orthorhombic Y5Sn4 (space group Pnma) by DFT-PBEsol -> shear modulus 29 GPa, Young's modulus 75 GPa
TiPt5Si (space group I4/mmm), (116) surface by DFT-r2SCAN -> surface energy 1.87 J/m²
ThNbB4 (space group Cmmm) by DFT-r2SCAN -> volume 11.8 Å³ per atom
tetragonal BaSnN2 (space group P4/nmm) by DFT-r2SCAN -> volume 17.9 Å³ per atom
monoclinic NaAgBeGeO4 (space group Pc), (010) surface by DFT-r2SCAN -> surface energy 0.48 J/m²
tetragonal La3GeTe2 (space group I4/mmm) by r2SCAN+rVV10 -> shear modulus 31 GPa, Young's modulus 79 GPa
orthorhombic Tl3PS4 (space group Pnma) by r2SCAN+rVV10 -> bulk modulus 23 GPa
monoclinic Al4Ge3O12 (space group P2/m) by DFT-r2SCAN -> bulk modulus 207 GPa
RbHfAsS (space group R3m), elements: metals by DFT-r2SCAN -> energy of the cheapest swap of two unlike atoms 4.53 eV
tetragonal CuMg2AlTe4 (space group I-4) by DFT-HSE06 -> calculated least direct gap 2.57 eV
orthorhombic Co2Pt3Ga (space group Cmmm) by DFT-r2SCAN -> density 15.45 g/cm³, energy above competing phases 35 meV/atom, cohesive energy 5.18 eV/atom, states at Fermi level 0.54 per eV per atom
orthorhombic Hf2ZrN4 (space group Cmcm), (130) surface by DFT-r2SCAN -> surface energy 1.76 J/m²
monoclinic ordered In0.5Ga0.5S (space group C2/c) by r2SCAN+rVV10 -> energy of formation -0.66 eV per atom
tetragonal ordered InAs0.5P0.5 (space group I-42d), (102) surface by r2SCAN+rVV10 -> surface energy 0.77 J/m²
tetragonal Pt6SnSb (space group P4mm) by DFT-r2SCAN -> bulk modulus 189 GPa
tetragonal Ba8Ag2SnTe5 (space group I4/mmm) by DFT-HSE06 -> calculated band gap 0.11 eV
rhombohedral LuScC (space group R-3m) by DFT-r2SCAN (remark: the magnetic order is undecided) -> net moment 0.03 μB per atom
tetragonal Zr2Zn3 (space group I4/mmm) by DFT-r2SCAN -> bulk modulus 105 GPa
rhombohedral Ba2YBiO6 (space group R-3) by DFT-HSE06 -> net moment 0.00 μB per atom
orthorhombic Bi2ThHfO7 (space group Cmcm) by DFT-PBEsol -> calculated least direct gap 2.61 eV
orthorhombic Zn2PdO4 (space group Cmmm), (010) surface by DFT-r2SCAN -> surface energy 1.04 J/m²
cubic Ag2MoO4 (space group Fd-3m) by HSEsol -> net moment 0.00 μB per atom
Nb2Co12P7 (space group P-6) by DFT-r2SCAN -> calculated band gap 0.00 eV
Ca4TiN4 (space group P-43m) by HSEsol -> volume 14.5 Å³ per atom [measured: Ca4TiN4 (P-1): volume = 15.77 Å³/atom (diffraction)]
Sr5Bi3O (space group I4/mcm), (100) surface by r2SCAN+rVV10 -> surface energy 0.61 J/m²
tetragonal LiTaAl2 (space group P4/mmm), (001) surface by DFT-r2SCAN -> surface energy 1.00 J/m²
triclinic Cu5Re2O10 (space group P-1) by DFT-r2SCAN -> energy of formation -1.12 eV per atom
rhombohedral Ra(NO3)2 (space group R-3m), spin-unpolarized by r2SCAN+rVV10 -> energy of formation -1.16 eV per atom
triclinic Li2NiCoO4 (space group P-1) by r2SCAN+U -> largest atomic moment 0.96 μB, magnetisation 0.00 T, lead of parallel spins over the best other order -5.3 meV per magnetic atom
monoclinic ordered K0.5Li0.5FeSi2O6 (space group C2/m) by r2SCAN+U -> net moment 0.00 μB per atom
triclinic NiGa16TiSn6O40 (space group P1), (02-1) surface, spin-unpolarized by DFT-r2SCAN (remark: may be polar) -> surface energy 1.09 J/m²
orthorhombic IrSiTe (space group Pbca) by DFT-r2SCAN -> bulk modulus 146 GPa